compound & symmetry & system & method & cell volume per atom [Å^3/atom] & expt. \\
\hline
fcc palladium & - & +1.2% uniaxial strain along [110] & rSCAN & 15.0 & unstrained Pd (Fm-3m): volume = 14.75 Å³/atom (diffraction) \\
BaCa2S3 & Immm & - & r²SCAN & 26.6 & - \\
In2Ga2Al2SbAs5 & P1 & - & HSE06 & 25.6 & - \\
Sc₂N & R3̄m & - & mBEEF & 16.0 & - \\
A-type lanthanum oxide & - & - & mBEEF & 16.4 & La2O3 (Ia-3): volume = 18.62 Å³/atom (diffraction) \\
PbCdSn₂Se₄ & Pmmm & - & AM05 & 26.0 & - \\
Rb2PdCd2Cl8 & C2/m & - & GGA-PBEsol & 26.1 & - \\
palladium monogermanide & P4/nmm & - & GGA-PBEsol & 15.3 & PdGe (Pnma): volume = 15.75 Å³/atom (diffraction) \\